Calculated properties

CNTh (space group No. 12), biaxially strained by +2% in the (100) plane; DFT (r2SCAN); maximum distance from C to its first-shell neighbors: 1.253 angstrom
AlC4CrTi6 (space group No. 187); DFT (r2SCAN); total magnetic moment per atom: 0.2 μ_B/atom
Al3CuNi4 (space group No. 123); DFT-PBEsol; D(E) averaged from about 0.2 eV below to about 0.2 eV above E_F: 0.504 states/eV per atom
beta-InSe (space group P63/mmc); PET-MAD-S 1.6+D3(BJ) (machine-learned potential); lowest zone-centre optic mode frequency (negative when imaginary): 17.72 1/cm
luzonite-type AlAs4Ga3; PBEsol+D3; B_0: 73 GPa
rocksalt indium nitride; DFT (LDA); B_0: 189 GPa [expt.: bulk modulus = 163 GPa (rock-salt, high-pressure phase, zero-pressure value, energy-dispersive XRD)]
Si3Ge2Sn (space group Imm2), +0.5% biaxial strain in the (001) plane; DFT-PBE; length of lattice vector a: 4.081 angstrom; lattice parameter b: 4.087 angstrom; lattice parameter c: 17.23 angstrom; density: 4.024 g cm⁻³; ⟨d_NN⟩: 2.465 angstrom; shortest Sn–X distance (X in the first shell): 2.585 angstrom
F9LuSc2 (space group No. 65); DFT-PBEsol; atomic volume: 17 Å3/atom
AlGaIn2N4 (space group No. 156), P3m1 site ordering, fraction of unlike pairs = 10%; PET-OMAD-S (machine-learned potential); formation energy: -0.4 eV/atom
copper scandium oxide (CuScO2) (space group No. 187); DFT-PBE; atomic volume: 12 Å3/atom [expt.: CuScO2 (P63/mmc): volume = 12.78 Å³/atom (200 K, diffraction)]
Mg3ZnO4 (space group Pm-3m); DFT-PBE; length of lattice vector a: 4.273 angstrom; density: 4.307 g cm⁻³; ⟨d_NN⟩: 2.136 angstrom
AlMo2W (space group No. 40); DFT-PBEsol; D(E) averaged from about 0.2 eV below to about 0.2 eV above E_F: 0.438 states/eV per atom
BaBi2Mg2 (space group No. 164), biaxially strained by +3% in the (0001) plane; PBE0; theoretical band gap: 1.4 eV
C2N2SrTe2 (space group No. 15); PET-OMAD-S (machine-learned potential); atomic volume: 23 Å3/atom
Cr4S3Se3 (space group No. 146); DFT (r2SCAN); theoretical band gap: 0.4 eV
1T-PtSe2 (space group P-3m1), +3% biaxial strain in the (0001) plane; DFT (LDA); theoretical band gap: 0.0 eV [expt.: PtSe2 (1T, P-3m1): band gap = 0.62 eV (film, bilayer, scanning tunneling spectroscopy)]
O8SiSnZn4 (space group No. 216); DFT-PBE; formation energy: -1.6 eV/atom
CdS5Zn4 (space group No. 160), biaxially strained by +1.2% in the (10-10) plane; DFT-PBEsol; reciprocal of the direction-averaged inverse hole effective mass: 0.506 m_0; strain energy per atom: 2.025 meV per atom; average of the two in-plane principal stresses (tension taken as positive): 1.487 GPa
InSc2 (space group No. 194), biaxially strained by +0.5% in the (11-20) plane; DFT-PBEsol; strain along the (11-20) plane normal: -0.358 %
CLi4SrTe (space group No. 160), under 9 GPa; PET-OMat-S (machine-learned potential); atomic volume: 15 Å3/atom
GaNi3SbZn3 (space group No. 38); DFT (LDA); formation energy: -0.1 eV/atom
F2In2Mg3O5 (space group No. 139); SevenNet-l3i5 (machine-learned potential); atomic volume: 14 Å3/atom
Bi2Ge2Te5 (space group No. 8), +2% (100) biaxial strain, out-of-plane dimension fixed; DFT-PBE (remark: doubtful: the gap is so narrow that the bands may be inverted); electron band mass: 0.15 m_0
tungsten diselenide (WSe2) (space group No. 160), lattice fixed to that of WS2; HSE06@PBE; theoretical band gap: 1.0 eV [expt.: unstrained WSe2 (phase not stated): band gap = 1.2 eV (multilayer, approximate)]
MgSe2Zn (space group No. 156); mBJ; reciprocal of the direction-averaged inverse hole effective mass: 0.596 m_0
Cu6GaPt (space group No. 123); RPBE; D(E) averaged from about 0.2 eV below to about 0.2 eV above E_F: 0.345 states/eV per atom
h-BN (space group P63/mmc); GFN1-xTB (tight binding); B_0: 127 GPa [expt.: bulk modulus = 36.5 GPa (hexagonal (graphite-like), 300 K)]
Al7Cu3Ir2Ru2 (space group No. 99), biaxially strained by -1.2% in the (100) plane; DFT-PBE (remark: doubtful); strain energy per atom: 3.325 meV per atom
Ruddlesden–Popper O10Sr4V3, +1% (001) biaxial strain, out-of-plane dimension fixed; DFT-PBE; total magnetic moment per atom: 0.2 μ_B/atom
Ga3Al2P4As (space group Cm); GLLB-SC; reciprocal of the direction-averaged inverse hole effective mass: 0.304 m_0
O6PbSnSr2 (space group No. 225); MACE-MPA-0 (machine-learned potential); atomic volume: 15 Å3/atom
CdO2Sn (space group No. 99), under 2 GPa; PBE+D3(BJ); theoretical band gap: 0.4 eV